First-principles data

Heusler FeCo2Ge (Fm-3m) by PBEsol => ΔH_f -0.18 eV/atom [measured: formation enthalpy -46 kJ/mol, or -0.12 eV per atom (give or take 0.022, at 298 K, by direct synthesis calorimetry)]
HfZrFe7 (Cm), 1 + 1 superlattice by r²SCAN (remark: doubtful: it includes the strain energy of another functional's geometry) => ΔH_f -0.11 eV/atom
Lu2 Mn1 Ni2 (Immm, no. 71) by PET-OMat-S (machine-learned potential) => bulk modulus B 82 GPa
InBi (indium monobismuthide) (P4/nmm, no. 129) by PBEsol => a-axis lattice constant 4.897 Å, lattice parameter c 4.871 Å, volumetric mass density 9.207 g/cc, mean nearest-neighbour distance 3.131 Å, mean Bi–neighbor distance (4 nearest neighbors) 3.131 Å [measured: a = 5.015 Å (tetragonal PbO (B10) type, X-ray diffraction)]